Q: What does DFT-r2SCAN give for Li3NbO4 (lithium niobium oxide) in P-3m1?
A: The volume is 12 Å³ per atom.
Experiment gives Li3NbO4 (C2/m) a volume of 9.48 Å³/atom (300 K, diffraction).

Q: What does r²SCAN+rVV10, at 0 K, by one route give for AcBiFe2O6 (actinium bismuth iron oxide) in R3?
A: The spontaneous polarisation is 60.3 μC/cm².